Calculated properties

When trigonal BaCaAg2As2 in P-3m1, No. 164 is calculated with BEEF-vdW, the K0 is 45 GPa.
We ran MS-B86bl on monoclinic Mg6Zr2NbPb3 in C2/m, No. 12 and found that its mean atomic volume is 21.7 A^3/atom.
When trigonal Sn2S2SeTe in P3m1, No. 156 (+1% uniaxial deformation along [1-100], cell otherwise fixed) is calculated with r2SCAN+D3(BJ) (remark: without LO-TO splitting), the top zone-centre optical mode is 312 cm-1.
When Ag2ZnSiS2Te2 in Fmm2 is calculated with r2SCAN-L (remark: doubtful: the gap is so narrow that the bands may be crossed or inverted), the theoretical energy gap is 0.07 eV.
When tetragonal Sb4AlN5 in I-4m2, No. 119 is calculated with r2SCAN+D3(BJ)-ATM+SOC, the ΔHf is 0.41 eV per atom.
When MgCd2HgS4 in Amm2 is calculated with PET-OMat-S+D3(BJ) (machine-learned potential), the mean atomic volume is 24.6 A^3/atom.
We ran hybrid DFT (HSE06) on hexagonal W4AlC2As in P-6m2, No. 187 (remark: doubtful: it includes the strain energy of another functional's geometry) and found that its ΔHf is 0.15 eV per atom.
We ran PET-MAD-S 1.6 (machine-learned potential) on HfZr4Ga in P4/mmm (remark: without LO-TO splitting) and found that its top zone-centre optical mode is 188 cm-1.
We ran RS-DDH on trigonal gadolinium oxyselenide in P-3m1, No. 164 and found that its highest spin magnetic moment among all atomic sites is 6.932 Bohr magnetons.
When SrO (Fm-3m) is measured, the volume is 14.99 Å³/atom (diffraction). When NaCl-type strontium oxide is calculated with DFT (r2SCAN), the mean atomic volume is 17.3 A^3/atom.
When monoclinic PbZn2HgSe2Te2 in Cm, No. 8 is calculated with DFT (PBEsol), the ρ is 6.872 g/cc, the average nearest-neighbour interatomic distance is 2.579 Å, the unit-cell edge length a is 15.65 Å, the unit-cell parameter b is 4.223 Å, the c is 7.112 Å and the interaxial angle β in the conventional cell is 102.0 deg.
We ran hybrid DFT (HSE06) on cubic ScSeCl in F-43m, No. 216 and found that its theoretical energy gap is 2.39 eV.
When hexagonal AuGa5 in P-62m, No. 189 is calculated with HISS+SOC (remark: doubtful: it relaxed to a cell whose proportions differ from the given one's by over 8%), the theoretical energy gap is 0.00 eV.
When Zr3Cu2 in I4/mmm (at 4 GPa) is calculated with hybrid DFT (HSE06), the theoretical energy gap is 0.00 eV.
We ran HISS on inverse Heusler Fe2CoSi (under biaxial strain of +1.5% in the (001) plane, other dimensions fixed) (remark: doubtful: the run may have ended in a false, metastable or unconverged electronic or spin state) and found that its lowest optical-branch frequency at the BZ center (negative for an imaginary mode) is -517.4 cm-1.
When rhombohedral Na3Ag3Sb2 in R-3m, No. 166 is calculated with hybrid DFT (HSE06), the theoretical minimum vertical band gap is 1.032 eV and the hole effective mass mh* harmonically averaged over directions is 0.306 mₑ.
We ran DFT (r2SCAN) on MgCuIn in I4mm and found that its average DOS within approximately ±0.2 eV of the Fermi level is 0.261 states/eV per atom, its direction-averaged ωp is 7.367 eV, its intraband plasma frequency ωp (E ∥ ab) is 8.591 eV, its Drude plasma energy ħω_p along the c axis is 3.900 eV, its mean ρ0 × λ over crystal directions is 11.87 10⁻¹⁶ Ω m² and its ρ0λ within the basal plane is 8.959 10⁻¹⁶ Ω m².
When tetragonal Zr2Ta2Cu in I4/mmm, No. 139 is calculated with DFT (PBEsol), the mean atomic volume is 18.2 A^3/atom.
We ran GLLB-SC on monoclinic CsKBe2Br6 in Cm, No. 8 (-0.75% biaxial strain parallel to (100)) and found that its theoretical minimum vertical band gap is 8.245 eV.
We ran PET-OMat-S (machine-learned potential) on tetragonal La3Zn2Ga in P4/mmm, No. 123 and found that its mean atomic volume is 26.7 A^3/atom.
When tetragonal Hg2GePbBi4 in I-4, No. 82 is calculated with r2SCAN+SOC, the mean atomic volume is 38.0 A^3/atom.
When tetragonal Rb2BeO2 in I4/mmm, No. 139 is calculated with hybrid DFT (HSE06), the mean atomic volume is 21.2 A^3/atom.
We ran PBEsol+SOC on Heusler MnRh2Sn and found that its theoretical energy gap is 0.00 eV.
When monoclinic Mn6Se4TeS in Cm, No. 8 is calculated with DFT (PBEsol), the mean atomic volume is 24.6 A^3/atom.
We ran AM05 on Co3RuPd4Si4 in I-42m and found that its average DOS within approximately ±0.4 eV of the Fermi level is 0.889 states/eV per atom, its spin polarization ratio near the Fermi energy is -30.40 % and its highest spin magnetic moment among all atomic sites is 0.684 Bohr magnetons.
We ran DFT (r2SCAN) on HfGaAs in P4/nmm and found that its ΔHf is -0.65 eV per atom.
When monoclinic Hf4InGa in C2/m, No. 12 is calculated with optB88-vdW, the mean atomic volume is 21.0 A^3/atom.
We ran BEEF-vdW on Li2MgCdN2 in R3m and found that its ΔHf is -0.30 eV per atom.
We ran PET-OMAD-S (machine-learned potential) on tetragonal SrY3Zn2 in P4/mmm, No. 123 and found that its K0 is 36 GPa.
When monoclinic nickel tungstate in P2/c, No. 13 is calculated with TASK (remark: not the ground state), the magnetic moment is 0.33 Bohr magnetons per atom.
When orthorhombic Sr3AsBi in Pmmn, No. 59 is calculated with evGW@r2SCAN, the theoretical minimum vertical band gap is 1.183 eV.
We ran DFT (PBEsol) on cubic NbMnRuIr in F-43m, No. 216 and found that its magnetic moment is 1.18 Bohr magnetons per atom.